First-principles data

Task: estimate the r²SCAN result for the (20-1) surface of Pt3Si [C2/m].
Answer: work function 5.5 eV

Q: What does r²SCAN give for A15 Nb3Au (remark: the magnetic order is undecided)?
A: The largest atomic moment is 0.14 μB, the magnetisation is 0.11 T, the size of the spin polarisation at Fermi level is 14 % and the lead of parallel spins over the best other order is 2 meV per magnetic atom.

Q: What does Boltzmann equation in r2SCAN give for cubic double perovskite strontium aluminum tantalate (temperature: 300)?
A: The mean lattice thermal conductivity at 300 K by the Boltzmann equation in r2SCAN is 9.25 W/(m K), the lattice thermal conductivity in its worst direction at 300 K by the Boltzmann equation in r2SCAN is 9.25 W/(m K), the ratio of the best direction's lattice thermal conductivity to the worst's at 300 K by the Boltzmann equation in r2SCAN is 1.00, the mean width of the phonons, as a share of their frequency, in r2SCAN at 300 K is 1.9 % and the share of the lattice thermal conductivity that is tunnelling between modes at 300 K by the Boltzmann equation in r2SCAN is 7.44 %.

As measured, Lu2SiO5 (C2/c) has a bulk modulus of 113 GPa (polycrystal, 295 K, impulse excitation).
Task: estimate the r²SCAN result for X1-LSO.
Answer: bulk modulus 124 GPa

Q: What does AMSET (on r2SCAN's bands) give for Zn2Al2S5 [P2_1]?
A: The mobility of electrons in the photodiode is 160.5 cm²/(V s) and the mobility of holes in the photodiode is 12.0 cm²/(V s).

Task: estimate the HSE06 result for Rb2Sn2O3 [R-3m].
Answer: computed band gap 1.6 eV

Q: What does HSE06, on the structure from r2SCAN+U give for Cr5O12 [Pbcn]?
A: The electronic permittivity is 4.71.

Task: estimate the r²SCAN result for Ba3OsO7 [P4/mbm].
Answer: volume 16 Å³/atom

Q: What does a learned potential, harmonic, on a structure that the potential relaxed and DFT didn't give for Fe3Ni2 [P4/mmm]?
A: The lowest optical phonon at Γ (negative if imaginary) by a learned potential is 58 cm⁻¹, the highest phonon at Γ without the LO shift by a learned potential is 302 cm⁻¹, the lowest phonon among the waves that double the cell (negative if imaginary) by a learned potential is 28 cm⁻¹, the most imaginary phonon (negative, or 0 if there is none) by a learned potential is 0 cm⁻¹, the top of the phonon spectrum by a learned potential is 313 cm⁻¹ and the mean phonon frequency by a learned potential is 204 cm⁻¹.

Q: What does r2SCANh give for CaBiTaO5 [Pbca]?
A: The static dielectric constant is 25.

Task: estimate the a photodiode's simulation (drift-diffusion, with G0W0's gap and AMSET on r2SCAN's bands) result for CsPaO3 [Pm-3m] (wavelength: 266, thickness: 1000, diameter: 30, bias: 2, gap: G0W0, bands: semilocal) (remark: for evenly absorbed light, since the calculation absorbs none).
Answer: photodiode bandwidth 0.76 GHz and saturation current density 631.5 A/cm²

Q: What does r²SCAN give for the (10-1) surface of Ca5VO6 [C2/m]?
A: The surface energy is 0.8 J/m2.

Task: estimate the r2SCAN, at 300 K with vibrations result for Cr2AlC MAX phase [P63/mmc].
Answer: volume at 300 K with vibrations by r2SCAN 11.42 Å³ per atom

Q: What does HSE06 give for PbTi3O7 [P2_1/m] (temperature: 300)?
A: The lattice thermal conductivity in its best direction at 300 K by the Boltzmann equation in HSE06 is 3.87 W/(m K), the mean lattice thermal conductivity with one isotope of each element at 300 K by the Boltzmann equation in HSE06 is 2.60 W/(m K), the share of the heat-carrying phonons' scattering that is by four-phonon collisions at 300 K by the Boltzmann equation in HSE06 is 13.6 %, the free path beyond which half of the heat is carried at 300 K by the Boltzmann equation in HSE06 is 4.3 nm, the lattice thermal conductivity along a at 300 K by the Boltzmann equation in HSE06 is 2.26 W/(m K) and the lattice thermal conductivity along b at 300 K by the Boltzmann equation in HSE06 is 3.87 W/(m K).

Task: estimate the the Bethe-Salpeter equation (on r2SCAN's bands, from G0W0's gap) result for Zn2TaN3 [Cmc2_1].
Answer: computed photon energy of the first bright exciton (counted from G0W0's gap) 3.66 eV

Q: What does r²SCAN give for PrRuAl4 [Pmma]?
A: The ratio of the second-greatest to the greatest of the three principal plasma energies is 0.80, the share of sunlight that a flat surface absorbs is 47 %, the transmittance of daylight through a film 10 nm thick is 26 %, the plasmonic quality −ε1/ε2 at 300 nm is 0.0334, the reflectance at 300 nm is 49 % and the contrast of the reflectance between polarisations at 300 nm is 4 points.